alabandite (MnS): theory against experiment

### Curie-Weiss temperature
| source | value | notes |
|---|---|---|
| r2SCAN+rVV10 fit to orders | -679 K | calculated |
| lab | -528 K | fcc magnetic ion lattice |

### Static dielectric constant
| source | value | notes |
|---|---|---|
| r2SCAN+rVV10, with HSE06's ε∞ | 21.3 | calculated |
| r2SCAN and HSE06 | 22.6 | calculated |
| lab | 20 | α |

### Néel temperature
| source | value | notes |
|---|---|---|
| r2SCAN+rVV10 fit to orders, Monte Carlo | 206 K | calculated |
| r2SCAN linear response, Monte Carlo | 182 K | calculated |
| lab | 160 K | α, approximate |
| lab | 152 K | α, about 700 ppm O, heat capacity maximum |

### Volume
| source | value | notes |
|---|---|---|
| LDA | 13.82 Å³/atom | calculated |
| PBE0 | 17.64 Å³/atom | calculated |
| r2SCAN | 17.25 Å³/atom | calculated |
| PBEsol | 15.61 Å³/atom | calculated |
| r2SCAN+U+rVV10 | 17.58 Å³/atom | calculated |
| SCAN | 17.1 Å³/atom | calculated |
| PBE | 16.89 Å³/atom | calculated |
| PBE+U | 18.37 Å³/atom | calculated |
| HSE06 | 17.63 Å³/atom | calculated |
| BEEF-vdW | 17.71 Å³/atom | calculated |
| optB88-vdW | 16.92 Å³/atom | calculated |
| r2SCAN+D4 | 17.01 Å³/atom | calculated |
| MS-PBEl | 18.01 Å³/atom | calculated |
| HSEsol | 17.09 Å³/atom | calculated |
| lab | 17.82 Å³/atom | diffraction |

### Debye temperature
| source | value | notes |
|---|---|---|
| PET-OMat-S (machine-learned potential) | 437.3 K | calculated |
| r2SCAN | 423.3 K | calculated |
| PBEsol | 422.8 K | calculated |
| lab | 419 K | NaCl type, from elastic constants |
| lab | 420 K | NaCl type, from elastic constants |
| lab | 318 K | diffraction, neutral-atom scattering factors, X-ray Debye-Waller factors |
| lab | 299 K | NaCl type, 298 K, diffraction, X-ray Debye-Waller factors |

### C44
| source | value | notes |
|---|---|---|
| r2SCAN | 46.4 GPa | calculated |
| PBEsol | 35.08 GPa | calculated |
| PET-OMat-S (machine-learned potential) | 44.45 GPa | calculated |
| lab | 52 GPa | NaCl structure |

### Bulk modulus
| source | value | notes |
|---|---|---|
| PBE | 77 GPa | calculated |
| PET-OMat-S (machine-learned potential) | 61.73 GPa | calculated |
| r2SCAN | 84 GPa | calculated |
| r2SCAN+U+rVV10 | 86 GPa | calculated |
| PBEsol | 70.37 GPa | calculated |
| r2SCAN+rVV10 | 87 GPa | calculated |
| lab | 81 GPa | alabandite, XRD under pressure |
| lab | 72 GPa | - |
| lab | 74 GPa | powder, X-ray diffraction in a diamond anvil cell |